First-principles data

r²SCAN run on KNaMnO2 (Cccm) finished: ρ_calc = 3.25 g/cm³, energy relative to competing phases = 33 meV per atom, cohesive energy E_c = 3.80 eV atom⁻¹
r²SCAN run on Ba2ZrReO6 (P4/mmm) finished: formation energy per atom = -2.95 eV atom⁻¹
HSE run on YAcSeS2 (Cmc21) finished: calculated bandgap = 1.66 eV
GGA-PBE run on YCo3 (R-3m) finished: magnetic moment = 0.89 μB/atom; vs experimental value: saturation moment per atom 0.3125 μB (polycrystal, 4.2 K, magnetisation isotherms to 10 T)
GGA-PBE run on HgSi2S5 (P-4) finished: magnetic moment = 0.00 μB/atom
GGA-PBE run on InO(OH) (Pmn21) finished: compression modulus = 114 GPa
r²SCAN run on sodium lead titanium oxide (Na2PbTiO4) (Cm) finished: formation energy per atom = -2.26 eV atom⁻¹
HSE run on KTmS2 (R-3m) (remark: 4f moments left out) finished: magnetic moment = 0.00 μB/atom
GGA-PBEsol run on thallium gold sulfide (TlAuS2) (P4/mbm) finished: magnetic moment = 0.00 μB/atom
r²SCAN run on ZnTcF6 (R-3) finished: highest magnetic moment on any atom = 1.74 μB, J_s = 0.34 T, energy of the lowest non-ferromagnetic order relative to the ferromagnetic state = 0.0 meV per magnetic atom
r²SCAN run on ScH3 (Fm-3m) finished: magnetic moment = 0.00 μB/atom
HSEsol run on CsLuGeO4 (Pnma) finished: magnetic moment = 0.00 μB/atom
r2SCAN+rVV10 run on Ho5O5Br3Cl2 (R-3m) finished: mean atomic volume = 19.7 A^3/atom
r2SCAN+U run on CoO2 (Pa-3) finished: highest magnetic moment on any atom = 2.58 μB, J_s = 0.00 T
HSE run on BaMo(PO4)2 (C2/m) finished: calculated E_g (direct) = 1.80 eV
r2SCAN+rVV10 run on TlSbF4 (Cmc21) finished: formation energy per atom = -2.30 eV atom⁻¹
the Hubbard-I limit (on PBEsol, with multiplets scaled to measurement) run on EuBiO2Br2 (P4mm) finished: charge transfer energy Δ_CT from the occupied bands to the 4f shell = 2.5 eV, Hubbard-I lanthanide valency = 3
r2SCAN+rVV10 run on Cs2Ag3InTe4 (P42/mcm) finished: mean atomic volume = 32.8 A^3/atom
r²SCAN run on lithium gallium aluminum oxide (Li5Ga2Al3O10) (R3m) finished: energy relative to competing phases = 43 meV per atom
GGA-PBE run on rubidium lead bromide (RbPb2Br5) (I4/mcm) finished: mean atomic volume = 35.2 A^3/atom; vs experimental value: volume 32.05 Å³/atom (diffraction)
GGA-PBE run on rubidium oxide (Rb2O) (P42/mnm), spin-restricted finished: mean atomic volume = 31.8 A^3/atom; vs experimental value: Rb2O (Fm-3m): volume 25.52 Å³/atom (diffraction)
r²SCAN run on Ba-Ag-Au-Bi compound Ba3Ag2AuBi3 (Cmcm), spin-restricted finished: mean atomic volume = 33.4 A^3/atom
PBE0 run on potassium lithium indium fluoride (K2LiInF6) (P-3m1) finished: formation energy per atom = -2.82 eV atom⁻¹
r²SCAN run on lithium platinum rhodium fluoride (LiPtRhF6) (P-31c) finished: magnetic moment = 0.00 μB/atom